Calculated properties

With rev-vdW-DF2, we obtain for AlAgCu in Imma, orthorhombic a N(E) within ~0.2 eV of EF of 0.264 states/eV per atom.
Calculations on ScIn₂GaO₆ in R3, rhombohedral with AM05 (remark: doubtful: it includes the strain energy of another functional's geometry) yield a formation energy from the elements of -2.08 eV/atom.
Calculations on SnPb₃S₄ in Pm3̄m, cubic with DFT (LDA) yield a formation energy from the elements of -0.57 eV/atom.
With DFT-PBE, we obtain for YZnIn in Imma, orthorhombic a maximum first-shell In–neighbour separation r_max of 3.392 Å.
With DFT-r2SCAN, we obtain for CuSnF6 in R-3 a N(E) within ~0.2 eV of EF of 0.498 states/eV per atom, a degree of spin polarisation around EF of -100 % and a maximum local spin moment of 0.815 μ_B.
Calculations on Lu2CoIn3 in P63/mmc with MACE-MPA-0 (machine-learned potential) yield an average volume per atom of 21.6 Å³/atom.
With DFT-r2SCAN, we obtain for Pb₂SnTiO₆ in P4mm, tetragonal ((001)-plane biaxial strain: +1%) a computed VBM–CBM gap of 2.75 eV.
With PET-OMat-S (machine-learned potential), we obtain for ordered Hf₀.₅Ti₀.₅Si in Pmc2₁, orthorhombic ((001)-plane biaxial strain: +3%) an average volume per atom of 16.7 Å³/atom.
Calculations on ordered TaMoSe₂.₅Te₁.₅ in P3m1, trigonal with PBE+D3(BJ) yield a density of 8.389 g/cm³, a mean nearest-neighbour (NN) spacing of 2.631 Å, a unit-cell parameter a of 3.408 Å and an average of the 6 shortest interatomic distances from the Mo site of 2.592 Å.
Calculations on ScVMo₂ in P2/m, monoclinic with DFT-r2SCAN yield an average volume per atom of 16.1 Å³/atom.
With LAK, we obtain for hexagonal diamond elemental silicon in P6₃/mmc, hexagonal an average volume per atom of 20.4 Å³/atom. In the lab, Si (Fd-3m) shows a volume of 20.02 Å³/atom (diffraction).
Calculations on TaNb2C3 in C2/m (C2/m order with 44% unlike pairs) with DFT-PBEsol yield a computed VBM–CBM gap of 0.00 eV.
With DFT-PBEsol, we obtain for ordered Ge₂.₅Si₀.₅N₄ in R3̄m, rhombohedral an electron effective mass of 0.40 m_0.
With DFT-PBEsol, we obtain for ordered W₀.₅Mo₀.₅Te₂ in P6̄m2, hexagonal a computed VBM–CBM gap of 0.73 eV.
Calculations on ZnSnO2 in P4mm (at 2 GPa) with PET-OMat-S+D3(BJ) (machine-learned potential) yield an average volume per atom of 15.3 Å³/atom.
With DFT-PBEsol, we obtain for IrCoSi₂ in P2₁, monoclinic (-1.2% strain applied along the [001] axis) a strain energy per atom of 1.070 meV atom⁻¹ and a uniaxial stress (tension positive) of -2.348 GPa.
With DFT-PBEsol, we obtain for AgCu₂Sn in Pmm2, orthorhombic a formation energy from the elements of 0.03 eV/atom.
Calculations on MnFe₂CoB₂ in Cm, monoclinic ((001)-plane biaxial strain: +1.6%) with SevenNet-0 (machine-learned potential) yield an average volume per atom of 9.1 Å³/atom.
Calculations on manganese disilicide in I4/mmm, tetragonal with DFT-PBE yield a relative energy E_rel (reference: I4/mcm structure) of -77.04 meV atom⁻¹, a Hill-averaged Poisson ratio of 0.229, a polycrystalline longitudinal sound velocity of 8.254 km/s, an aggregate shear-wave velocity VS of 4.895 km/s and an elastic-constant Debye temperature TD of 708.5 K.
With DFT-PBE, we obtain for In5P4As in I-4 (at 6 GPa) a unit-cell parameter a of 9.209 Å, a lattice parameter c of 5.825 Å, a density of 5.197 g/cm³, a mean nearest-neighbour (NN) spacing of 2.513 Å, a minimum distance from In to its nearest neighbors of 2.505 Å and a maximum first-shell In–neighbour separation r_max of 2.583 Å.
Calculations on MoCr₂Si₆ in C222, orthorhombic (+1% (001) biaxial strain, out-of-plane dimension fixed) with DFT-PBE (remark: doubtful: the gap is so narrow that the bands may be inverted) yield an electron effective mass of 0.71 m_0.
Calculations on hafnium monocarbide in P6̄m2, hexagonal with DFT-PBE yield an average volume per atom of 13.1 Å³/atom.
Calculations on InGa₂P₃ in C222, orthorhombic with DFT-PBEsol yield a density of 4.414 g/cm³, a mean nearest-neighbour (NN) spacing of 2.393 Å, a unit-cell parameter a of 5.580 Å, a b lattice parameter of 16.73 Å, a lattice parameter c of 5.596 Å and an average of the 4 shortest interatomic distances from the P site of 2.420 Å.
Calculations on La₂FeAlO₆ in R3̄, rhombohedral with DFT-PBEsol (remark: doubtful: the run may have ended in a false, metastable or unconverged electronic or spin state) yield a formation energy from the elements of -2.89 eV/atom.
With DFT-PBEsol, we obtain for NiPtAg₆Cu₈ in Pm, monoclinic a unit-cell parameter a of 4.666 Å, a b lattice parameter of 2.706 Å, a lattice parameter c of 17.34 Å, a density of 10.73 g/cm³, a mean nearest-neighbour (NN) spacing of 2.571 Å and a ∠(a, c) of the conventional cell of 94.78 deg.
Calculations on Si₂CGe in P3m1, trigonal ((0001)-plane biaxial strain: +1%) with DFT-PBEsol yield a unit-cell parameter a of 3.411 Å, a lattice parameter c of 17.94 Å, a density of 3.880 g/cm³, a mean nearest-neighbour (NN) spacing of 2.055 Å, a minimum distance from C to its nearest neighbors of 1.891 Å and a maximum first-shell C–neighbour separation r_max of 2.043 Å.
With MACE-MPA-0 (machine-learned potential), we obtain for La₂MnN₂Cl₂ in I4/mmm, tetragonal (remark: doubtful: it relaxed to a cell whose proportions differ from the given one's by over 8%) a compression modulus of 39 GPa.
With HSE06@PBE, we obtain for ordered Ga₁.₅Al₀.₅BN₃ in Cm, monoclinic (under 10 GPa pressure) a computed VBM–CBM gap of 4.33 eV.
Calculations on Mg₃SeTe₂ in P3m1, trigonal with DFT-HSE06 yield a computed VBM–CBM gap of 2.73 eV.
With PBE+D3(BJ), we obtain for TaMoS₄ in Cm, monoclinic a unit-cell parameter a of 11.91 Å, a b lattice parameter of 3.234 Å, a lattice parameter c of 5.611 Å, a density of 6.306 g/cm³, a mean nearest-neighbour (NN) spacing of 2.421 Å and a ∠(a, c) of the conventional cell of 99.07 deg.
With DFT-PBE, we obtain for magnesium thiochromite in Fd3̄m, cubic (under 5 GPa pressure) a unit-cell parameter a of 10.01 Å, a density of 3.393 g/cm³, a mean nearest-neighbour (NN) spacing of 2.385 Å and an average of the 4 shortest interatomic distances from the Mg site of 2.386 Å. In the lab, MgCr2S4 (Fd-3m) at ambient pressure shows a = 10.143 Å (powder).
With DFT-r2SCAN, we obtain for SrMg₂As₂ in P3̄m1, trigonal an average volume per atom of 25.0 Å³/atom.